Simulation summary

With r²SCAN, we obtain for SnTaFe2 (Fm-3m, no. 225) a calculated band gap of 0.00 eV.
With r²SCAN+rVV10, we obtain for AgAsSe3 (Cmce, no. 64) a calculated band gap of 1.06 eV.
Calculations on SnCuRu2 (Pm, no. 6) with r²SCAN yield a calculated band gap of 0.00 eV.
With HSE, we obtain for Cu2ZrO4 (I41/a) a calculated band gap of 3.16 eV.
With r²SCAN+rVV10, we obtain for MoGeBi (C2/m) a calculated band gap of 0.00 eV.
Calculations on AgCd2FeTe4 (I-42m) with HSE yield a calculated band gap of 1.08 eV.
Calculations on IrBiO3 (Pc, no. 7) with r²SCAN+rVV10 yield a calculated band gap of 0.00 eV.
With r²SCAN, we obtain for ScGeBO5 (Cmme) a calculated band gap of 3.49 eV.
Calculations on Ru2MnTi3O (Fd-3m, no. 227) with r²SCAN yield a calculated band gap of 0.00 eV.
Calculations on Nb2TiO3 (P4/mmm, no. 123) with r²SCAN+U yield a calculated band gap of 0.00 eV.
With HSE, we obtain for Ba4IrO6(O2) (C2/m) a calculated band gap of 1.99 eV.
Calculations on Ti5Mn2N8 (I4/mmm, no. 139) with r²SCAN yield a calculated band gap of 0.00 eV.
With DD-r²SCANH with spin-orbit coupling, we obtain for TlLiBr4 (I-4, no. 82) a calculated band gap of 3.69 eV.
With r²SCAN+rVV10, we obtain for Sb2SiSe5 (P-3m1, no. 164) a calculated band gap of 0.00 eV.
Calculations on half-Heusler NiYSb with HSE yield a calculated band gap of 0.44 eV.
With r²SCAN, we obtain for VLaAs2 (P4/nmm, no. 129) a calculated band gap of 0.00 eV.
With HSE06+D3, we obtain for MgGeO2(OH)2 (P21) a calculated band gap of 5.65 eV.
With r²SCAN, we obtain for FeSi-type RuSi a calculated band gap of 0.29 eV. In experiments on it, the band gap is 0.31 eV (activated resistivity).
Calculations on ThFe12O20 (F23, no. 196) with r²SCAN+U yield a calculated band gap of 2.86 eV.
Calculations on ZrO2 (I4/mmm, no. 139) with HSE yield a calculated band gap of 4.27 eV. In the lab, ZrO2 (phase not stated) shows a band gap of 5.8 eV (gate oxide).
Calculations on MgBa3O4 (P4/nmm, no. 129) with r²SCAN yield a calculated band gap of 2.52 eV.
Calculations on CdZnTe2 (P-4m2) with HSE yield a calculated band gap of 1.82 eV.
Calculations on CdSrI4 (Cmcm, no. 63) with HSE yield a calculated band gap of 3.42 eV.
With HSE06+D3, we obtain for Au2O3Se3S (P21/m) a calculated band gap of 1.56 eV.
Calculations on OsCuO3 (C2/m, no. 12) with r²SCAN+U yield a calculated band gap of 0.57 eV.
Calculations on russellite WBi2O6 with r²SCANh yield a calculated band gap of 3.32 eV.
Calculations on P3O7 (Pnma) with HSE yield a calculated band gap of 6.46 eV.
Calculations on InNiO3 (P21/c, no. 14) with HSE yield a calculated band gap of 1.74 eV.
Calculations on InRu2Sb5 (Cmc21, no. 36) with r²SCAN+rVV10 yield a calculated band gap of 0.00 eV.
With GW (G0W0@r²SCAN), we obtain for monoclinic GeP (C2/m, no. 12) a calculated band gap of 1.65 eV. When it is measured, the band gap is 0.9 eV.
Calculations on Zn4Te3Se (Pmn21, no. 31) with HSE yield a calculated band gap of 2.21 eV.
With HSE, we obtain for In4Ba6NOClF24 (Pm, no. 6) a calculated band gap of 1.99 eV.